Computed values

With HSE06+D3, we obtain for ZrS2 (space group P63mc) (-4.5% biaxial strain in the (0001) plane, other dimensions held) a theoretical VBM–CBM gap of 1.3 eV. In experiments on unstrained ZrS2 (phase not stated), the band gap is 1.68 eV (single crystal, 298 K, indirect, E perpendicular to c, optical transmission).
With PBEsol+SOC, we obtain for cubic Nb2CrMn (space group Fm-3m) (on the lattice of Nb2CrRu) a theoretical VBM–CBM gap of 0.0 eV.
Calculations on LiNi3 (space group Pm-3m) with HSE yield a theoretical VBM–CBM gap of 0.0 eV.
Calculations on rhombohedral GaAl3BP5 (space group R3m) with HSE yield a theoretical VBM–CBM gap of 1.7 eV.
Calculations on Cd4Zn4S5Se3 (space group P3m1) with r²SCANh yield a theoretical VBM–CBM gap of 1.7 eV.
Calculations on Pd2Tl3 (space group P-3m1) (-0.8% biaxial strain in the (10-10) plane) with optB88-vdW yield a theoretical VBM–CBM gap of 0.0 eV.
Calculations on MgCdHg2S4 (space group I-42m) (on the lattice of MgCdHg2Se4) with PBE0 yield a theoretical VBM–CBM gap of 2.0 eV.
With HSE06+D3(BJ), we obtain for triclinic Sc2Cl2I3Br (space group P1) a theoretical VBM–CBM gap of 3.1 eV.
With HSE, we obtain for hexagonal LiBa2AgP2 (space group P-6m2) a theoretical VBM–CBM gap of 1.2 eV.
With HSE, we obtain for KAlSbH (space group R3m) (-2% biaxial strain in the (0001) plane) a theoretical VBM–CBM gap of 2.3 eV.
Calculations on BaSe3 (space group P-421m) (+3.6% uniaxial strain along [100]) with DFT-LDA yield a theoretical VBM–CBM gap of 0.7 eV. As measured, unstrained BaSe3 (P-421m) has a band gap of 1.6 eV (powder, optical absorption edge).
With r²SCANh, we obtain for CsRbSn2O3 (space group C2) (on the lattice of CsKSn2O3) a theoretical VBM–CBM gap of 2.2 eV.
With GGA-PBEsol, we obtain for tetragonal Lu3GaAlN5 (space group I4mm) a theoretical VBM–CBM gap of 0.0 eV.
Calculations on monoclinic KAlTe2 (space group C2) with DSH yield a theoretical VBM–CBM gap of 3.8 eV.
With DSH, we obtain for ZrPtSn (space group F-43m) (-3% uniaxial strain along [001]) a theoretical VBM–CBM gap of 0.9 eV.
With rev-vdW-DF2, we obtain for triclinic Ta2W2Ti (space group P-1) a theoretical VBM–CBM gap of 0.0 eV.